Calculated properties

When MgZnTe2 (#156) is calculated with PET-OMAD-S+D3(BJ) (machine-learned potential), the E_form is -0.51 eV per atom.
When TaPdCu4 (#216) is calculated with PBEsol+DMFT, the maximum PM-phase persistent d-shell moment is 0.000 Bohr magnetons, the max. instantaneous d moment is 0.752 Bohr magnetons and the m*/m_band is 1.004.
When AgCd2InO4 (#121) is calculated with DFT (LDA), the V/N is 15.5 Å^3/atom.
When Pt4S3Se3Te2 (P3m1) is calculated with rVV10, the calculated VBM–CBM gap is 0.00 eV.
When YRh3Al2 (#191) is calculated with DFT (PBEsol), the in-plane ρ0 × λ (⊥ c) is 26.26 10⁻¹⁶ Ω m², the ρλ product along [001] is 5.880 10⁻¹⁶ Ω m², the isotropic Poisson ratio (VRH) is 0.276, the longitudinal sound speed in the polycrystalline material is 5.968 km/s, the vt (polycrystal) is 3.321 km/s and the Debye temperature from elastic constants is 432.6 K.
In the lab, unstrained KN3 (I4/mcm) shows a static permittivity of 6.9. When tetragonal KN3 (#140) (-3% uniaxial strain parallel to [100]) is calculated with DFT (PBEsol), the total (electronic + ionic) dielectric constant is 5.7.
When CaIn2TiO6 (R3) (at 9 GPa) is calculated with DFT (r2SCAN), the V/N is 11.8 Å^3/atom.
We ran DFT (PBEsol) on InBiTa2O8 (#2) (-0.8% biaxial strain parallel to (001)) and found that its softest optical mode frequency at q = 0 (negative if unstable) is 54.04 cm⁻¹.
When FrK3Br4 (#65) is calculated with PET-MAD-S 1.6 (machine-learned potential), the G_Hill is 7.31 GPa, the aggregate Young's modulus Y (VRH) is 18.35 GPa, the isotropic Poisson ratio (VRH) is 0.255, the longitudinal sound speed in the polycrystalline material is 2.565 km/s, the vt (polycrystal) is 1.472 km/s and the Debye temperature from elastic constants is 141.7 K.
We ran DFT (r2SCAN) on SrAlO3 (#221) (strained +3% in shear between [110] and [001]) and found that its average nearest-neighbor distance is 2.050 Å, its distance from aluminum to the closest atom in its first coordination shell is 1.899 Å and its longest Al bond length in the first coordination shell is 1.899 Å.
We ran MS1 on AgSeF6 (#225) and found that its V/N is 18.0 Å^3/atom.
When In4AlPAs4 (#44) is calculated with PET-OMAD-S (machine-learned potential), the softest optical mode frequency at q = 0 (negative if unstable) is 43.32 cm⁻¹.
We ran hybrid DFT (HSE06) on In5AlP5As (#156) and found that its calculated VBM–CBM gap is 1.29 eV.
In the lab, YPd2Sn (Fm-3m) at ambient pressure shows a volume of 18.96 Å³/atom (diffraction). When full-Heusler YPd2Sn (external pressure of 7.5 GPa) is calculated with r2SCAN+SOC, the V/N is 18.2 Å^3/atom.
When stannite-type Ag2ZnSnS4 (+1% biaxial strain parallel to (001)) is calculated with DFT (PBEsol) (remark: without LO-TO splitting), the top zone-centre optical mode is 324 cm⁻¹.
When MgTi2Au3 (#123) is calculated with DFT (r2SCAN), the lattice parameter a is 3.027 Å, the cell length c is 11.23 Å, the density is 11.48 g cm⁻³ and the average nearest-neighbor distance is 2.832 Å.
When MgIn2GeN4 (#121) (-1% biaxial strain parallel to (100)) is calculated with MS1, the ΔE vs. the undeformed cell is 2.022 meV/atom and the average of the two in-plane principal stresses (tension taken as positive) is -2.024 GPa.
When CaSr3S4 (#123) is calculated with DFT (PBEsol), the E_form is -2.18 eV per atom.
When rhombohedral BaTiO3 (#160) (+0.75% uniaxial strain parallel to [11-20]) is calculated with SevenNet-l3i5 (machine-learned potential), the ΔE vs. the undeformed cell is 0.119 meV/atom and the uniaxial normal stress (compression negative) is 0.281 GPa.
We ran r2SCAN0 on NaPt2Te3 (R-3m) and found that its V/N is 27.7 Å^3/atom.
When wolframite-type ScTaO4 (P2/c) (-3% uniaxial strain along [010], other dimensions held) is calculated with vdW-DF-cx, the calculated Eg^dir is 4.151 eV.
When CdMg3SeTe3 (#160) (external pressure of 2 GPa) is calculated with r2SCAN+D3(BJ), the calculated Eg^dir is 1.904 eV.
When SiGeO4 (C2221) is calculated with PET-OMAD-S (machine-learned potential), the vt (polycrystal) is 3.030 km/s and the Debye temperature from elastic constants is 399.1 K.
We ran PET-OMAD-S (machine-learned potential) on CuInPbTe3Se (#1) and found that its softest optical mode frequency at q = 0 (negative if unstable) is 34.52 cm⁻¹.
When MgHfSiO5 (Cc) (at 8 GPa) is calculated with DFT (PBEsol), the total (electronic + ionic) dielectric constant is 10.7.
When MgCd3S4 (P3m1) is calculated with HSEsol, the V/N is 24.0 Å^3/atom.
When hexagonal ZnS (strained +1.5% in shear between [0001] and [11-20]) is calculated with DFT (PBEsol), the ΔE vs. the undeformed cell is 0.376 meV/atom and the τ is 0.425 GPa.
When Ti2V3CN4 (#187) (in the Ti2Nb3CN4 lattice) is calculated with DFT (PBEsol), the density of states within about 0.2 eV of the Fermi energy is 0.549 states/eV per atom, the spin polarization near the Fermi level is 28.20 % and the largest single-site spin moment (m_max) is 0.362 Bohr magnetons.
When B3As2Sb (#119) (strained +4.5% in shear between [001] and [110]) is calculated with DFT (r2SCAN), the ΔE vs. the undeformed cell is 12.82 meV/atom and the τ is 6.030 GPa.
When NaCaHgSb (#216) is calculated with DFT (PBEsol), the hole effective mass (harmonic mean over directions) is 0.134 m_0, the G_Hill is 24.23 GPa, the aggregate Young's modulus Y (VRH) is 59.23 GPa, the C11 is 71.03 GPa and the C12 is 17.79 GPa.
We ran DD-r2SCANH on Fr2K2OCl2 (I4/mmm) and found that its calculated VBM–CBM gap is 3.92 eV.
We ran DFT (r2SCAN) on YNbO4 (P2/c) and found that its ⟨d⟩ from the Y site to its 6 NNs is 2.333 Å.